Calculated properties

orthorhombic W₂ZrC₃ in Immm, orthorhombic | PBEsol | average volume per atom 10.9 Å3/atom
monoclinic ordered SnS₀.₂₅Se₀.₇₅ in C2/m, monoclinic, -0.8% uniaxial strain along [001] | r2SCAN | average volume per atom 26.5 Å3/atom
rhombohedral Be₃Mn₄S₆Se in R3m, rhombohedral | PBEsol | average volume per atom 17.9 Å3/atom
tetragonal PdIr₂Zr in P4/mmm, tetragonal | OFR2 | average volume per atom 15.4 Å3/atom
tetragonal PbCs₂F₂I₄ in I4/mmm, tetragonal | PBEsol+D3 | average volume per atom 37.9 Å3/atom
TiCo5 in F-43m | PBEsol (remark: doubtful) | average volume per atom 11.4 Å3/atom
Ta5CrMn6 in Immm | r2SCAN | average volume per atom 13.6 Å3/atom
tetragonal AlSn₃La₁₂ in P4/mmm, tetragonal | r2SCAN | average volume per atom 31.9 Å3/atom
BaCd4GeSi2 in P4/mmm | PBEsol | average volume per atom 22.9 Å3/atom
PbSnZnTe3 in Imm2 | PBEsol | average volume per atom 28.8 Å3/atom
rhombohedral ordered Cd₀.₆Hg₀.₄Se₀.₈Te₀.₂ in R3m, rhombohedral | HSE06 | average volume per atom 30.4 Å3/atom
tetragonal Ag₈Ta in I4/mmm, tetragonal | PBEsol | average volume per atom 16.8 Å3/atom
triclinic Sn₂Te₃ in P1, triclinic, +0.5% biaxial strain in the (001) plane | PBEsol | average volume per atom 31.1 Å3/atom
Rb2WClI2Br3 in Fmm2, +0.5% uniaxial strain along [100] | PBEsol | average volume per atom 33.1 Å3/atom
Rb2MnBr4 in Fmmm, -2% uniaxial strain along [001] | r2SCAN | average volume per atom 34.2 Å3/atom
trigonal HgPb₅S₃Te₃ in P3m1, trigonal | vdW-DF | average volume per atom 32.7 Å3/atom
cubic Al₃TiN₄ in Pm3̄m, cubic | PET-OMat-S (machine-learned potential) | average volume per atom 8.8 Å3/atom
cubic perovskite rubidium tantalate | CHGNet 0.3.0 (machine-learned potential) | average volume per atom 13.5 Å3/atom; vs experiment: RbTaO3 (C2/m): volume = 16.53 Å³/atom (diffraction)
orthorhombic CH₄P₂Te in P2₁2₁2, orthorhombic, at 0.5 GPa | rVV10 | average volume per atom 16.2 Å3/atom
tetragonal GaRu₂V in P4/mmm, tetragonal | MS0 | average volume per atom 13.3 Å3/atom
monoclinic ordered In₀.₅Al₀.₅Cl₃ in C2, monoclinic | HSE06+D3 | average volume per atom 25.4 Å3/atom
trigonal ordered Hg₀.₃₇₅Zn₀.₆₂₅S₀.₇₅Se₀.₂₅ in P3m1, trigonal, +0.8% biaxial strain in the (0001) plane | MACE-MPA-0 (machine-learned potential) | average volume per atom 23.6 Å3/atom
orthorhombic C₅H₃I₂N in Fmm2, orthorhombic, at 1 GPa | r2SCAN+D3(BJ) | average volume per atom 14.9 Å3/atom; vs experiment: C5H3I2N (Fmm2) at ambient pressure: volume = 16.30 Å³/atom (148 K, diffraction)
triclinic Ga₂MgAg₂Y₂ in P1, triclinic, Cm order | PET-OMat-S (machine-learned potential) | average volume per atom 21.3 Å3/atom
monoclinic CdSn₂Te₃ in C2/c, monoclinic | PBEsol | average volume per atom 29.4 Å3/atom
monoclinic ordered AuInS₁.₅Te₀.₅ in C2, monoclinic | PBEsol | average volume per atom 25.2 Å3/atom
tetragonal Al₅Ni₂Ti in I4/mmm, tetragonal | BLYP | average volume per atom 14.6 Å3/atom
orthorhombic NiSrGe₂ in Cmcm, orthorhombic, +1.2% biaxial strain in the (010) plane | r2SCAN | average volume per atom 20.0 Å3/atom
Ni2CoGaO6 in R3, +3% biaxial strain in the (0001) plane | MACE-MPA-0 (machine-learned potential) | average volume per atom 9.9 Å3/atom
monoclinic AlNi₄Ca₄ in C2/m, monoclinic | r2SCAN | average volume per atom 20.4 Å3/atom
orthorhombic stannous oxide in Pmn2₁, orthorhombic | HSE06+D3(BJ) | average volume per atom 18.1 Å3/atom; vs experiment: SnO (P4/nmm): volume = 17.46 Å³/atom (diffraction)
Y2Ru2O7 in Fd-3m, -0.5% uniaxial strain along [001] | PBEsol (remark: doubtful) | average volume per atom 11.6 Å3/atom